In experiments on HfSiO4 (I41/amd) at ambient pressure, the volume is 10.73 Å³/atom (diffraction).
Task: estimate the PET-OMAD-S (machine-learned potential) result for HfSiO4 (space group Cmmm) (at 3 GPa).
Answer: cell volume per atom 10.0 Å³/atom

Task: estimate the rSCAN result for AgCu₃O₂ (space group R3̄m) (remark: doubtful: it includes the strain energy of another functional's geometry).
Answer: ΔHf -0.40 eV/atom

Q: What does MEAM (force field) give for LiMg₇ (space group P6̄m2) (+0.5% equibiaxial strain in (0001))?
A: The lowest zone-center optical phonon frequency (negative if imaginary) is 106.2 cm⁻¹.

Task: estimate the revPBE result for L12 MnPt₃.
Answer: Debye temperature from elastic wave velocities 288.8 K

Q: What does revPBE give for HfMoZr2S8 (space group C2/m)?
A: The magnetization M is 0.11 μB per atom.

Experimentally, K3Sb (P63/mmc) has a band gap of 1.1 eV (hexagonal, Na3As type, n-type).
Task: estimate the HSE06@PBE result for hexagonal tripotassium antimonide.
Answer: calculated Eg 1.00 eV

Measurements on unstrained RuAl (Pm-3m) find a band gap of 0 eV (metallic, no gap).
Q: What does SCAN give for B2 ruthenium monoaluminide (keeping the RuGa lattice)?
A: The calculated Eg is 0.00 eV.

Task: estimate the revTPSS result for CrMoO6 (space group P21/m) (remark: doubtful: it includes the strain energy of another functional's geometry).
Answer: ΔHf -1.54 eV/atom